{"compound": "GaAl3N4", "space_group": "R-3m", "method": "r2SCAN", "remark": "without LO-TO splitting", "highest zone-center phonon frequency [cm-1]": 838}
{"compound": "tetragonal NbSiSb", "space_group": "P4/nmm", "method": "r2SCAN", "remark": "without LO-TO splitting", "highest zone-center phonon frequency [cm-1]": 379}
{"compound": "tetragonal AuAg4", "space_group": "I4/m", "system": "at 10 GPa", "method": "HSE06", "lowest optical phonon at the zone centre (negative if imaginary) [cm⁻¹]": 102.5}
{"compound": "monoclinic Ca4Mg2Sb3As", "space_group": "Cm", "system": "on the lattice of Sr4Mg2Sb3As", "method": "mBEEF", "calculated smallest direct gap [eV]": 1.555}
{"compound": "orthorhombic Y2WN4", "space_group": "Fddd", "method": "LDA", "volume [Å³/atom]": 14.3}
{"compound": "orthorhombic CuSi", "space_group": "Immm", "system": "at 7.5 GPa", "method": "HSE06", "remark": "without LO-TO splitting", "highest zone-center phonon frequency [cm-1]": 472}
{"compound": "rhombohedral MgSnCl6", "space_group": "R-3", "method": "PET-MAD-S 1.6 (machine-learned potential)", "lowest optical phonon at the zone centre (negative if imaginary) [cm⁻¹]": 97.93}
{"compound": "monoclinic Pb5SnTe6", "space_group": "C2/m", "method": "HSE06", "lattice constant a [Å]": 7.949, "lattice constant b [Å]": 13.77, "lattice constant c [Å]": 7.952, "density [g/cm³]": 7.770, "mean distance to the nearest neighbour [Å]": 3.221, "β of the conventional cell [°]": 109.5}
{"compound": "cubic PdNiInSn", "space_group": "F-43m", "method": "HSE06", "remark": "doubtful: it includes the strain energy of another functional's geometry", "formation energy [eV/atom]": -0.36}
{"compound": "tetragonal NaSbTe2", "space_group": "P4mm", "method": "PET-OMat-S+D3(BJ) (machine-learned potential)", "lowest optical phonon at the zone centre (negative if imaginary) [cm⁻¹]": -44.73}
{"compound": "tetragonal TiZr2Si2", "space_group": "P4/mbm", "method": "r2SCAN", "density [g/cm³]": 5.379, "mean distance to the nearest neighbour [Å]": 2.598, "lattice constant a [Å]": 6.865, "lattice constant c [Å]": 3.753, "mean distance from the Zr site to its 6 nearest neighbours [Å]": 2.770}
{"compound": "cubic Ga3AlP4", "space_group": "P-43m", "method": "r2SCAN", "lattice constant a [Å]": 5.456, "density [g/cm³]": 3.680, "mean distance to the nearest neighbour [Å]": 2.362}
{"compound": "trigonal Ga3Al3Sb4As2", "space_group": "P3m1", "method": "HSE06", "calculated band gap [eV]": 0.96}
{"compound": "monoclinic SrIn2I4", "space_group": "C2/m", "method": "r2SCAN", "calculated smallest direct gap [eV]": 2.699}
{"compound": "tetragonal Fe2CuAl3", "space_group": "P4/mmm", "system": "+0.75% uniaxial strain along [110]", "method": "PBEsol", "lattice constant a [Å]": 2.910, "lattice constant c [Å]": 8.444, "density [g/cm³]": 5.949, "mean distance to the nearest neighbour [Å]": 2.451, "shortest distance from Al to its first shell of neighbours [Å]": 2.414, "longest distance from Al to its first shell of neighbours [Å]": 3.058}
{"compound": "stishovite (SiO2)", "space_group": "P42/mnm", "experimental value": "volume = 7.75 Å³/atom (diffraction)", "method": "rev-vdW-DF2", "volume [Å³/atom]": 7.9}